- Sr24Ca7HgO32 (No. 160), spin polarization neglected: PBE0 average volume per atom 16.4 Å3/atom
- rubidium hydrosulfide (RbSH) (No. 87): r2SCAN+rVV10 average volume per atom 22.1 Å3/atom
- FeAlB (Cmcm), (111) surface, slab: large: BEEF-vdW, on RPBE's structures (remark: relaxed again to a b axis 12% longer than its try's) ΔE_ads of H* (DFT, BEEF-vdW) -0.35 eV, adsorption energy ΔE_ads of CO calculated with the BEEF-vdW functional -1.55 eV, BEEF-vdW adsorption energy difference E_ads(H) − E_ads(CO) 1.20 eV
- Bi4GeS7 (No. 164): r2SCAN with spin-orbit coupling E_inv (r2SCAN, negative for inverted bands) 0.46 eV
- GdBrF2 (R-3m): r2SCAN (remark: the magnetic order is undecided) net magnetization 1.75 Bohr magnetons per atom
- LaNi2SbO6 (P-1): r2SCAN+U+rVV10 max. atomic moment 1.67 μB, μ0M 0.00 T, energy of the lowest non-ferromagnetic order relative to the ferromagnetic state -45 meV per magnetic atom
- ScAuSi (No. 187): r2SCAN+rVV10 shear modulus μ 76 GPa, Young's modulus 191 GPa
- Pd4CdSi2 (No. 136): r2SCAN net magnetization 0.00 Bohr magnetons per atom
- MgHg3Te4 (No. 215): r2SCAN+rVV10 calculated density 6.86 g/cm3, signed distance to the hull of all other phases (positive above) 13 meV/atom, cohesion energy 2.10 eV/atom
- beta-silicon nitride: HSE06 with spin-orbit coupling where it matters, over all directions electron effective mass 0.49 mₑ; vs measured: Si3N4 (amorphous): electron mass 0.5 m_e (film, approximate value)
- Gd8InAl7O24 (No. 2): r2SCAN shear modulus μ 108 GPa, Young's modulus 273 GPa
- Ti47In16Sn (No. 8): r2SCAN calculated density 5.94 g/cm3, signed distance to the hull of all other phases (positive above) 20 meV/atom, cohesion energy 4.28 eV/atom, DOS at the Fermi level 0.56 per eV per atom
- Zn7Ni8FeO16 (R-3m): r2SCAN+U computed band gap 1.37 eV
- GdRhIn (P-62m): r2SCAN average volume per atom 21.4 Å3/atom; vs measured: volume 21.29 Å³/atom (diffraction)
- pyrochlore Lu2Ru2O7: r2SCAN+U (remark: the magnetic order is undecided) max. atomic moment 1.28 μB, μ0M 0.00 T
- Zr2Se2S (P21/m), (10-1) surface: r2SCAN+D4 work function φ 4.08 eV
- Lu4GeSe3 (No. 139): r2SCAN+rVV10 (remark: 89% if the elements aren't told apart) Wulff area ratio A_{hkl}/A_total for the dominant form 59 %
- LiNiAsO4 (No. 74): HSE06 ΔHf -1.63 eV/atom
- CuInSnSe4 (I-4): HSE06 net magnetization 0.00 Bohr magnetons per atom
- spinel ZnGa2O4 (Fd-3m), neutral Ga vacancy, Ga-rich: r2SCAN ΔEf 9.93 eV
- Y11Al20RuO48 (No. 22): HSE06 computed smallest valence-to-conduction band separation at the same k-point 2.93 eV
- epsilon-Ag3Sn (Pmmn), (100) surface: PBEsol work function φ 4.60 eV
- Sn8O8(TeO4)(SO4)7 (No. 5): r2SCANh net magnetization 0.00 Bohr magnetons per atom
- LaPdGa (No. 62), (210) slab: r2SCAN work function φ 3.20 eV